Calculated properties

We ran DFT-r2SCAN on a CaZn11(210) slab [I41/amd, #141] and found that its surface energy γ is 1.05 J m⁻².
When KN3Si2 [Cmc21, #36] is calculated with DFT-r2SCAN (remark: without LO-TO splitting), the highest phonon wavenumber at q = 0 (without LO–TO splitting) is 1150 cm^-1.
When AuY [Cmcm, #63] is calculated with DFT-r2SCAN, the room-temperature resistivity is 29.7 micro-ohm cm.
When Mg3O6W [R-3, #148] (temperature: 300) is calculated with r2SCAN+U, the lattice thermal conductivity along the most conductive direction at 300 K (BTE, r2SCAN+U) is 3.78 W/(m K), the orientation-averaged κ_ph at 300 K with all elements monoisotopic (Boltzmann transport, r2SCAN with a Hubbard U correction) is 3.66 W/(m K), the four-phonon contribution to the total scattering rate of heat-carrying phonons at 300 K (BTE, r2SCAN+U) is 8.9 %, the phonon mean free path at 50% cumulative lattice thermal conductivity at 300 K (BTE, r2SCAN+U) is 28.8 nm, the lattice thermal conductivity along the a axis at 300 K from the Boltzmann transport equation with r2SCAN+U is 3.78 W/(m K) and the lattice thermal conductivity along the b axis at 300 K (BTE, r2SCAN+U) is 3.78 W/(m K).
When pyrite-type GeO2 (wavelength: 248, thickness: 2000, diameter: 50, bias: 3, gap: HSE06, bands: semilocal, permittivity: 4.8) is calculated with a photodiode's simulation (drift-diffusion from r2SCAN+rVV10 and HSE06, with an input set by hand) (remark: with an input set by hand), the photodiode cut-off frequency is 19.38 GHz, the QE at 248 nm is 100 %, the product of 3 dB bandwidth and QE is 19.38 GHz and the saturation current density J_sat is 601.6 A/cm².
We ran HSEsol on ZnAlPSe [R3m] (remark: without LO-TO splitting) and found that its highest phonon wavenumber at q = 0 (without LO–TO splitting) is 447 cm^-1.
We ran DFT-r2SCAN on K3Nb3O6(BO3)2 [P31m] and found that its E_f is -2.75 eV per atom.
When Ge3Mo5 [I4/mcm, #140] is calculated with DFT-r2SCAN, the V/N is 15.0 Å3/atom.
We ran DFT-r2SCAN on Ag2Se [Pnma, #62] and found that its net magnetic moment μ is 0.00 μB/atom.
We ran DFT-r2SCAN on BaLu2Te4 [Pnma, #62] (remark: without LO-TO splitting) and found that its highest phonon wavenumber at q = 0 (without LO–TO splitting) is 159 cm^-1.
We ran strained cells' stresses (r2SCAN) on Cu2AlBS4 [I-4] and found that its P-wave modulus (AMSET input) is 170 GPa.
When BaSr2Y2Cu2PtO10 [Cm] (temperature: 300) is calculated with Boltzmann equation in PET-OMat, on a structure that the potential relaxed and DFT didn't (remark: without scattering by spins), the isotropic average of the lattice thermal conductivity κ_l at 300 K from MLP-based BTE calculations is 1.40 W/(m K), the MLIP-BTE lattice thermal conductivity κ_L in the best-conducting direction at 300 K is 1.75 W/(m K), the min. principal κ_L (300 K, BTE, MLIP) is 1.00 W/(m K), the κ_ph anisotropy ratio (max/min, 300 K, MLFF + BTE) is 1.74, the direction-averaged LTC in the isotopically pure limit at 300 K (MLP-based phonon BTE) is 1.41 W/(m K) and the BTE-calculated a-axis lattice thermal conductivity κ_L at T = 300 K using a machine learning potential (MLP) is 1.34 W/(m K).
We ran DD-r2SCANH with spin-orbit coupling on GaIn3O6 [R-3, #148] and found that its DD-r2SCANH minimum direct gap minus fundamental gap is 0.08 eV.
When Cd7HgTe8 [F-43m, #216] is calculated with r2SCAN+rVV10, the net magnetic moment μ is 0.00 μB/atom.
When InN [F-43m] is calculated with DFT-r2SCAN, the degree of cancellation of the positive thermal expansivity contribution by negative-γ phonon modes at T = 300 K (r2SCAN meta-GGA) is 12 % and the orientationally averaged coefficient of linear thermal expansion α_L at 300 K from fully quasiharmonic r²SCAN calculations is 3.9 10⁻⁶/K. Experimentally, InN (wurtzite, P63mc) has a linear thermal expansion coefficient of 3.8 10⁻⁶/K (298 K).
When a CuFeO3SSr2(001) slab [P4/nmm, #129] is calculated with DFT-r2SCAN, the surface energy γ is 0.75 J m⁻².
We ran DFT-r2SCAN on GeO20Ti9 [C2/m, #12] and found that its net magnetic moment μ is 0.00 μB/atom.
We ran r2SCAN+rVV10 on LiCuIn2Te4 [I-4] and found that its largest eigenvalue of κ_lat (r2SCAN, phonon BTE, T = 300 K) is 5.47 W/(m K).
When Ag9AlS6 [P1, #1] is calculated with DFT-r2SCAN, the bulk modulus B is 64 GPa.
We ran Slack's formula on r2SCAN+rVV10's elastic constants on GeP4SiZn2 [I-4, #82] and found that its Slack-model lattice thermal conductivity κ_L at 300 K is 15.9 W/(m K).
When Ga4Se7Sr [Pc, #7] (carriers: electrons) is calculated with DFT-HSE06, the minimum eigenvalue of the electron effective mass tensor at the HSE06 level is 0.16 m_e, the largest principal electron effective mass (HSE06) is 0.32 m_e, the assured conduction-band density of states effective mass at the HSE06 level is 0.20 m_e, the N_v*K* (electrons, HSE06) is 1, the assured n-type complexity factor calculated with the HSE06 hybrid functional is 1 and the minimum vertical separation between the two lowest conduction bands near the CBM (HSE06) is 0.20 eV.
When CrIr3 [P-6m2, #187] is calculated with DFT-r2SCAN, the mass density is 18.89 g/cc, the signed distance to the hull of all other phases (positive above) is 170 meV per atom, the atomization energy per atom is 6.29 eV per atom and the DOS at E_F is 0.90 per eV per atom.
We ran Boltzmann equation in r2SCAN on FeK3O3 [C2/m, #12] and found that its relative coherence contribution to the lattice thermal conductivity at 300 K (BTE, r2SCAN) is 28.42 % and its mean relative phonon linewidth at 300 K (r2SCAN) is 6.3 %.
We ran evGW0 from r2SCAN on chalcopyrite AgGaTe2 and found that its evGW0 direct band gap is 1.35 eV. Experiment gives it a band gap of 1.35 eV (chalcopyrite).
When ilmenite-type ZnSnO3 [R-3] is calculated with DFT-r2SCAN, the r2SCAN-BTE κ_l ∥ a at 300 K is 7.54 W/(m K), the b-axis lattice thermal conductivity at 300 K from the Boltzmann transport equation with r2SCAN is 7.54 W/(m K), the phonon thermal conductivity along the c axis at 300 K from r2SCAN Boltzmann transport calculations is 5.62 W/(m K), the r2SCAN BTE mean free path Λ_50 at 50% thermal conductivity accumulation at 300 K is 43.2 nm, the direction-averaged phonon thermal conductivity of the isotopically pure crystal at 300 K from the Boltzmann transport equation with r2SCAN is 6.98 W/(m K) and the four-phonon scattering fraction for heat-carrying modes at 300 K from the Boltzmann transport equation with r2SCAN is 12.9 %.
We ran r2SCAN+rVV10 on CoN4Ti6 [Cmcm, #63] and found that its V/N is 10.8 Å3/atom.
When chalcopyrite BCuSe2 is calculated with rev-vdW-DF2, the E_f is -0.12 eV per atom.
We ran DFT-r2SCAN on O4SnSr2 [Pbam, #55] and found that its bulk modulus B is 116 GPa. When O4SnSr2 (I4/mmm) is measured, the bulk modulus is 122 GPa (powder, synchrotron XRD in a diamond anvil cell).
We ran PBEsol, with the gap widened to HSE06's on defect chalcopyrite CdGa2Te4 and found that its electronic part of the relative permittivity after widening the bandgap to that of HSE06 is 8.6 and its static dielectric constant with the band gap corrected to the HSE06 value is 11.6.
When Bi2Mg [C2/m, #12] is calculated with r2SCAN, intrinsic part, bands filled at 300 K, the r2SCAN spin Hall conductivity with spin polarization parallel to the spin current is 185 ħ/e S/cm and the intrinsic spin Hall conductivity calculated with r²SCAN is 498 ħ/e S/cm.
When Ca3MnO4 [R-3m, #166] (temperature: 300) is calculated with Boltzmann equation in the hybrid HSE06 (remark: without scattering by spins), the orientationally averaged κ_ph at T = 300 K from the BTE with HSE06 force constants is 5.77 W/(m K), the HSE06 lattice thermal conductivity along the least conductive direction at 300 K is 4.28 W/(m K) and the ratio of largest to smallest principal lattice thermal conductivity at 300 K from the phonon Boltzmann equation at the HSE06 level is 1.52.
When Cd2SSe2Zn [Cmc21, #36] is calculated with DFT-r2SCAN, the V/N is 25.4 Å3/atom.